First-principles data

MgHgZn₄S₆ in #160
functional: PET-OMat-S (machine-learned potential)
lowest optical phonon frequency at Γ (imaginary shown as negative): 28.45 1/cm

Ba₂TaOsO₆ in #123
functional: MACE-MPA-0 (machine-learned potential)
lowest optical phonon frequency at Γ (imaginary shown as negative): 91.53 1/cm

MoWO6 in P4/mmm, +0.5% biaxial strain in the (001) plane
functional: DFT (LDA)
lowest optical phonon frequency at Γ (imaginary shown as negative): -659.7 1/cm

InGaAs2 in P3m1, on the lattice of InGaP2
functional: PET-MAD-S 1.6+D3(BJ) (machine-learned potential)
lowest optical phonon frequency at Γ (imaginary shown as negative): 37.95 1/cm

Ni₃Pd in #225, at 8 GPa
functional: MEAM (force field)
lowest optical phonon frequency at Γ (imaginary shown as negative): 234.6 1/cm

RhCo in P3m1
functional: MACE-MPA-0 (machine-learned potential)
lowest optical phonon frequency at Γ (imaginary shown as negative): 90.22 1/cm

IrCo₃GeSi₃ in #146, at 2.5 GPa
functional: DFT (PBE)
lowest optical phonon frequency at Γ (imaginary shown as negative): 129.9 1/cm

Ti₃SSe₅ in #156
functional: optB88-vdW
lowest optical phonon frequency at Γ (imaginary shown as negative): 20.16 1/cm

TiSnS₄ in #164
functional: SevenNet-0+D3(BJ) (machine-learned potential)
lowest optical phonon frequency at Γ (imaginary shown as negative): 31.85 1/cm

MgAg₂ in #63, at 12 GPa
functional: WC
remark: doubtful: it relaxed to a cell whose proportions differ from the given one's by over 8%
lowest optical phonon frequency at Γ (imaginary shown as negative): 25.48 1/cm

PAsO₄ in #62
functional: MACE-MPA-0+D3(BJ) (machine-learned potential)
lowest optical phonon frequency at Γ (imaginary shown as negative): -29.09 1/cm

GaAlN2 in P3m1, +3% biaxial strain in the (0001) plane, other dimensions held
functional: DFT (PBEsol)
lowest optical phonon frequency at Γ (imaginary shown as negative): 86.44 1/cm
average high-frequency dielectric constant: 5.396
static refractive index n(0) averaged over directions: 2.323
birefringence Δn (ne − no): 0.013
measured: Al0.5Ga0.5N (alloy, P63mc): electronic permittivity 4.4 (film, in the basal plane, infrared ellipsometry)

CdHgTe2 in P-4m2, -1% uniaxial strain along [100]
functional: Stillinger-Weber (force field)
lowest optical phonon frequency at Γ (imaginary shown as negative): 63.58 1/cm

Co₃Pd₂ in #12
functional: MACE-MPA-0 (machine-learned potential)
lowest optical phonon frequency at Γ (imaginary shown as negative): 120.7 1/cm

Mg₂CdZnO₄ in #123, at 6 GPa
functional: DFT (PBEsol)
lowest optical phonon frequency at Γ (imaginary shown as negative): 111.6 1/cm

NbMoN₂ in #187
functional: DFT (PBEsol)
lowest optical phonon frequency at Γ (imaginary shown as negative): 162.9 1/cm

Pb₃SnTi₂O₉ in #25
functional: SevenNet-l3i5 (machine-learned potential)
lowest optical phonon frequency at Γ (imaginary shown as negative): 42.02 1/cm

GeSO₃ in #11
functional: SevenNet-l3i5 (machine-learned potential)
remark: doubtful: it relaxed to a cell whose proportions differ from the given one's by over 8%
lowest optical phonon frequency at Γ (imaginary shown as negative): 54.47 1/cm

Ba2STe in R-3m, +1.5% biaxial strain in the (0001) plane, other dimensions held
functional: DFT (PBEsol)
lowest optical phonon frequency at Γ (imaginary shown as negative): 67.99 1/cm

NaCuSe in P4/nmm
functional: DFT (PBEsol)
lowest optical phonon frequency at Γ (imaginary shown as negative): 50.02 1/cm

wurtzite AlN in #186
functional: DFT (LDA)
lowest optical phonon frequency at Γ (imaginary shown as negative): 238.2 1/cm
average high-frequency dielectric constant: 4.495
measured: electronic permittivity 4.6

Au₂SrSnO₄ in #164
functional: MACE-MPA-0 (machine-learned potential)
lowest optical phonon frequency at Γ (imaginary shown as negative): 33.75 1/cm

WTaNbMo₃ in #35
functional: PET-OMat-S (machine-learned potential)
lowest optical phonon frequency at Γ (imaginary shown as negative): 59.60 1/cm

MgS in #186, -1.5% biaxial strain in the (11-20) plane
functional: DFT (PBEsol)
lowest optical phonon frequency at Γ (imaginary shown as negative): 57.22 1/cm
average high-frequency dielectric constant: 4.154
static refractive index n(0) averaged over directions: 2.038
measured: unstrained MgS (B1, Fm-3m): refractive index 2.271 (at 589 nm); unstrained MgS (rock salt, Fm-3m): electronic permittivity 5.1

Cd₂Hg₂S₃Se in #156
functional: DFT (PBEsol)
lowest optical phonon frequency at Γ (imaginary shown as negative): 23.72 1/cm

WMoS₂Se₂, 2D sheet, +2.25% biaxial strain in its plane
functional: Stillinger-Weber (force field)
lowest optical phonon frequency at Γ (imaginary shown as negative): 125.3 1/cm

LiRh₂As in #225, at 3 GPa
functional: optB88-vdW
lowest optical phonon frequency at Γ (imaginary shown as negative): 163.8 1/cm

wurtzite MgTe, +1% biaxial strain in the (0001) plane, other dimensions held
functional: DFT (PBE)
lowest optical phonon frequency at Γ (imaginary shown as negative): 40.93 1/cm
average high-frequency dielectric constant: 5.538
static refractive index n(0) averaged over directions: 2.353
birefringence Δn (ne − no): 0.023

MgZnSn₂O₆ in #146
functional: rigid-ion Morse (force field)
lowest optical phonon frequency at Γ (imaginary shown as negative): 142.6 1/cm

BaAlSiH in #156, -1.6% biaxial strain in the (0001) plane
functional: DFT (PBEsol)
lowest optical phonon frequency at Γ (imaginary shown as negative): 145.7 1/cm

PbGeO3 in Cmcm
functional: PBE+D3(BJ)
lowest optical phonon frequency at Γ (imaginary shown as negative): 50.25 1/cm

YScInN3 in P3m1
functional: DFT (r2SCAN)
lowest optical phonon frequency at Γ (imaginary shown as negative): 106.4 1/cm